First-principles data

- U3O8 (space group P-31m), +3.6% shear strain between [1-100] and [11-20]: PBEsol (remark: doubtful) computed electronic band gap 0.00 eV; vs experiment: U3O8 (Amm2): band gap = 1.89 eV (film, UV-vis spectroscopy)
- Li2SnS2Se (space group Cmc21): HSE06 effective mass of electrons 0.47 m0